| compound | space group | case | lab value | functional | remark | net spin moment [μB/atom] |
|---|---|---|---|---|---|---|
| Cu12Sb4S13 | No. 217 | - | - | SCAN | - | 0.1 |
| SnVRh2 | No. 139 | - | - | AM05 | - | 0.3 |
| cubic Laves phase Co2Ta | - | - | - | revTPSS | - | 0.2 |
| rock-salt SmTe | Fm-3m | 4f electrons in the valence | - | r2SCAN | - | 3.0 |
| IrBaO3 | No. 221 | - | IrBaO3 (9-layer polytype, C2/m): saturation moment per atom = 0.006 μB (5 K, magnetisation) | MS2 | - | 0.0 |
| rutile-type CoF2 | - | - | - | LAK | in its own antiferromagnetic order | 0.0 |
| L12 PtFe3 | - | - | saturation moment per atom = 2.24 μB (Cu3Au type, 0 K, ordered state) | r2SCAN | - | 2.4 |
| C15 Co2Zr | No. 227 | - | - | r2SCAN+D4 | - | 0.7 |
| GdScO3 | Pnma | - | - | HSE06+D3 | in its own antiferromagnetic order | 0.0 |
| TaNi3 | P21/m | - | - | PBE | - | 0.0 |
| cubic Laves phase Al2Ce | - | - | - | revTPSS | - | 0.3 |
| cubic Laves phase Fe2Gd | - | - | saturation moment per atom = 1.2 μB (C15 Laves (MgCu2 type)) | HSE06+D3 | - | 1.1 |
| tetragonal GdC2 | - | - | - | r2SCAN+D4 | in its own antiferromagnetic order | 0.0 |
| perovskite OsNaO3 | - | - | - | SCAN | in its own antiferromagnetic order | 0.0 |
| Co3Lu | No. 166 | - | - | PBEsol | - | 0.9 |
| FeKO2 | No. 61 | - | - | r2SCAN+rVV10 | in its own antiferromagnetic order | 0.0 |
| Tl2Ba2CaCu2O8 | I4/mmm | - | - | optB86b-vdW | - | 0.0 |
| CsCl-type RhY | - | - | - | optB86b-vdW | - | 0.0 |
| CoB | No. 62 | - | - | optB86b-vdW | - | 0.0 |
| β-MnS | - | - | - | MS2 | in its own antiferromagnetic order | 0.0 |
| Na7Co2O6 | C2/c | - | - | r2SCAN+D3 | in its own antiferromagnetic order | 0.0 |
| MnNa2Ge2Se6 | No. 140 | - | - | revPBE | in its own antiferromagnetic order | 0.0 |
| AgYbGe | No. 189 | - | - | LDA | - | 0.0 |
| skutterudite Os4EuSb12 | - | - | saturation moment per atom = 0.353 μB (filled skutterudite, single crystal, printed per Eu) | revPBE+D3 | - | 0.4 |
| Ni3S4 | Fd-3m | - | - | PBE0 | - | 0.0 |
| C15 ZrMo2 | Fd-3m | - | - | r2SCAN | - | 0.0 |
| spinel Fe2MnO4 | No. 227 | - | saturation moment per atom = 0.657 μB (spinel) | vdW-DF2 | - | 0.7 |
| Ni | - | - | saturation moment per atom = 0.61 μB (fcc, 0 K) | B3LYP | - | 0.8 |
| UAs2 | No. 129 | - | - | optB88-vdW | in its own antiferromagnetic order | 0.0 |
| L12 Rh3Th | - | - | - | vdW-DF3-opt2 | - | 0.0 |
| Fe7C3 | No. 62 | - | - | rev-vdW-DF2 | - | 1.2 |
| Ni3Si | Pm-3m | - | - | vdW-DF2 | - | 0.0 |